Computed values

DFT-PBEsol predicts that NiCu₂Si [Fmmm] has a computed E_g of 0.0 eV.
hybrid DFT (HSE06) predicts that Hf₂AlN [R3̄m] has a computed E_g of 0.0 eV.
HISS gives a film, in (100) orientation, of Zr₂Co₂Sn (around 11 Å in thickness, indices relative to the ordered structure's axes, outermost Co exchanged for Fe) a computed E_g of 0.0 eV.
hybrid DFT (HSE06) gives Fe₅Ir (100) [Cmmm] (film 4.0 angstroms in thickness) a computed E_g of 0.0 eV.
hybrid DFT (HSE06) predicts that Pb5STe4 [R-3m] has a computed E_g of 1.0 eV.
hybrid DFT (HSE06) predicts that the (100) surface of TaIr2Ga [I4/mmm] (6.0 Å film) has a computed E_g of 0.0 eV.
hybrid DFT (HSE06) gives Sc₆RuP₂ (101̄0) [P6̄2m] (film 6.2 angstroms in thickness) a computed E_g of 0.0 eV.
DFT (LDA) predicts that the (100) surface of Mg4Y3Cu2 [C2/m] (7.7 Å film) has a computed E_g of 0.0 eV.
PBEsol+DMFT predicts that Nb₂Fe (100) [I4/mcm] (film 9.0 angstroms in thickness) has a computed E_g of 0.0 eV.
sX-LDA gives a two-dimensional (2D) nanosheet of Ge₄SSe₃ [P2₁/m] (thickness 1 layer) a computed E_g of 1.6 eV. As measured, GeS0.25Se0.75 (alloy, Pnma) has a band gap of 1.27 eV (nanostructure, diffuse reflectance).
rev-vdW-DF2 gives Mg2C [P-3m1] a computed E_g of 0.0 eV.
hybrid DFT (HSE06) predicts that CsKLi₂TiSe₄ [P2] has a computed E_g of 3.0 eV.
hybrid DFT (HSE06) predicts that Nb₅Cr (010) [Cmmm] (film 6.7 angstroms in thickness) has a computed E_g of 0.0 eV.
HISS gives the (001) surface of CaScAuTe3 [P21/m] (9.6 Å film) a computed E_g of 1.3 eV.
hybrid DFT (HSE06) predicts that ZrAu₂Al₂ (100) [P4/nmm] (film 4.1 angstroms in thickness) has a computed E_g of 0.0 eV.
hybrid DFT (HSE06) predicts that MnPt3Cu [Cmcm] (remark: not the ground state) has a computed E_g of 0.0 eV.